With PET-OMat-S (machine-learned potential), we obtain for Mg2BeCd2HgS6 in Pm a wavenumber of the lowest-lying optical phonon at the Brillouin zone centre (negative if imaginary) of 27.11 cm^-1.

With r2SCAN, we obtain for Cu3Te2 in #63 (at the lattice parameters of Pd3Te2) a D(E) averaged from about 0.2 eV below to about 0.2 eV above EF of 0.536 states/eV per atom.

With PBEsol, we obtain for VCuSn2 in P4/mmm (remark: not the ground state; doubtful) a wavenumber of the lowest-lying optical phonon at the Brillouin zone centre (negative if imaginary) of -34.13 cm^-1.

With HSE06+D3, we obtain for C20H14N4 in #2 (3 GPa) a calculated bandgap of 2.53 eV.

Calculations on Ga4Ag4SeSTe6 in #6 with PET-MAD-S 1.6 (machine-learned potential) (remark: without LO-TO splitting) yield a top zone-centre optical mode of 244 cm^-1.

Calculations on Rb3ScF6 in Fm-3m with DD-PBE0 yield a calculated bandgap of 11.51 eV.

With mBJ, we obtain for Ag2HgSiSeTe3 in Cm (remark: doubtful) a hole effective mass (harmonic mean over directions) of 0.656 m₀.

Calculations on C6H4BrNO in P21 with r²SCAN+D3(BJ) yield a ΔHf of 0.02 eV atom⁻¹.

Calculations on Ni2MnNb in #139 with MACE-MPA-0 (machine-learned potential) yield a ΔHf of -0.17 eV atom⁻¹.

Calculations on Cs2MnBr4 (cesium tetrabromomanganate(II)) in #139 (at the lattice parameters of Cs2MnCl4) with r2SCAN yield an elastic constant C11 of 67.15 GPa, an elastic constant C12 of 25.90 GPa, an elastic constant C13 of 24.35 GPa, an elastic constant C33 of 72.97 GPa, an elastic constant C44 of -5.21 GPa and a largest local magnetic moment (spin contribution) of 4.549 μ_B.

With r2SCAN, we obtain for ZrGeO4 (zirconium germanate) in #141 a Hill-averaged shear modulus GH of 89.30 GPa, an isotropic Young's modulus in the Voigt–Reuss–Hill (VRH) scheme of 235.0 GPa, an elastic constant C11 of 371.1 GPa, an elastic constant C12 of 81.90 GPa and an elastic constant C13 of 147.2 GPa.

With vdW-DF, we obtain for FeBaS2O8 in #164 (+1.5% [0001] uniaxial strain) a largest local magnetic moment (spin contribution) of 3.621 μ_B.

Calculations on AuPt6Fe in #139 with BEEF-vdW (remark: doubtful: it includes the strain energy of another functional's geometry) yield a ΔHf of 0.01 eV atom⁻¹.

Calculations on Cr2MoVN4 in P-6m2 (-2.25% biaxial strain in the (0001) plane) with r2SCAN yield a strain perpendicular to the (0001) plane of 1.093 %.

With rev-vdW-DF2, we obtain for Mo2SnS5Te in #156 (remark: without LO-TO splitting) a top zone-centre optical mode of 420 cm^-1.

With PET-OMat-S (machine-learned potential), we obtain for In2Rh4CaBa in #10 a Hill-averaged shear modulus GH of 22.71 GPa, an isotropic Young's modulus in the Voigt–Reuss–Hill (VRH) scheme of 60.50 GPa, a ν_VRH of 0.332, an aggregate compressional wave velocity VP of 3.650 km s⁻¹, an isotropic aggregate VS of 1.830 km s⁻¹ and a θD from elastic constants of 208.8 K.

Calculations on Sn3Ag2CuY3 in #189 with PBEsol yield a D(E) averaged from about 0.2 eV below to about 0.2 eV above EF of 0.615 states/eV per atom.

Calculations on Ba3SiO in Imma with LDA yield a volume of 29.0 A^3/atom.

With PBEsol, we obtain for MgPd6In in P4/mmm a calculated bandgap of 0.00 eV.

Calculations on SnPb2SrTe4 in #123 (+2.25% shear deformation between [110] and [001]) with r2SCAN yield a hole effective mass (harmonic mean over directions) of 0.174 m₀, an E(ε) − E(0) of 0.720 meV atom⁻¹ and a shear component of the stress tensor of 0.295 GPa.

With r2SCAN, we obtain for gamma-In4Au9 ((001) plane strained biaxially by +3%) a volume of 19.3 A^3/atom. Measurements on unstrained In4Au9 (P-43m) find a volume of 18.34 Å³/atom (diffraction).

With PET-OMat-S (machine-learned potential), we obtain for Cu4AgBa2Sb3 in #115 (remark: without LO-TO splitting) a top zone-centre optical mode of 163 cm^-1.

With r²SCAN+SOC, we obtain for LiMnAu2 in Fm-3m a calculated bandgap of 0.00 eV.

Calculations on Ni6UGe6 in #191 with HSE06 (remark: doubtful) yield a volume of 13.8 A^3/atom.

Calculations on Mg3LaZr2 in P4/mmm with SevenNet-l3i5 (machine-learned potential) yield a ΔHf of 0.08 eV atom⁻¹.

With PBEsol, we obtain for TiY3O6 in #146 a volume of 13.1 A^3/atom.

With LDA, we obtain for In2PtIrMg4 in #187 a ΔHf of -0.46 eV atom⁻¹.

Calculations on Ti2Ta in #65 with SevenNet-l3i5 (machine-learned potential) (remark: doubtful: it relaxed to a cell whose proportions differ from the given one's by over 8%) yield a ΔHf of 0.05 eV atom⁻¹.

Calculations on Zr4Sr3BaO12 in #111 ((001) plane strained biaxially by +1%) with HSE06 yield a calculated bandgap of 5.02 eV.

With LDA, we obtain for InSbSe3 in #9 a conduction-band effective mass of 0.52 m₀.

Calculations on Re2Nb2Se5Te3 in #156 with GAM yield a D(E) averaged from about 0.4 eV below to about 0.4 eV above EF of 0.732 states/eV per atom and an electron spin polarization in an energy window around EF of 10.70 %.

With r2SCAN, we obtain for CuFe4Sc5 in #123 (remark: doubtful: it includes the strain energy of another functional's geometry) a ΔHf of 0.08 eV atom⁻¹.